Simulation summary

formula & space group & system & method & remark & calculated smallest direct gap [eV] & measured \\
\hline
titanium dioxide & Pnma, No. 62 & - & PBEsol0 & - & 5.391 & TiO2 (anatase, I41/amd): smallest direct gap = 3.98 eV (experiment quoted from earlier work) \\
ordered Zn0.875Hg0.125Se0.75Te0.25 & Amm2, No. 38 & - & PBE+D3 & doubtful: the cell isn't fully relaxed & 0.649 & - \\
half-Heusler TaFeSb & - & - & PBEsol & - & 1.546 & - \\
sodium lutetium sulfide & R-3m, No. 166 & - & PBE+D3(BJ) & - & 3.226 & - \\
Ge3Si & P3m1 & +0.75% biaxial strain in the (0001) plane & PBE0 & - & 1.395 & - \\
Cd3HgSe2Te2 & Pmm2 & -3% biaxial strain in the (001) plane, other dimensions held & B3PW91 & - & 1.412 & - \\
ordered In0.75Ga0.25P & P-43m, No. 215 & - & PBE+D3(BJ) & - & 0.825 & In0.75Ga0.25P (P63mc): band gap = 1.6 eV (nanostructure, 10 K, photoluminescence assigned to band-to-band emission) \\
Ba2TiSnO6 & P4/mmm, No. 123 & - & PBEsol0 & - & 4.189 & - \\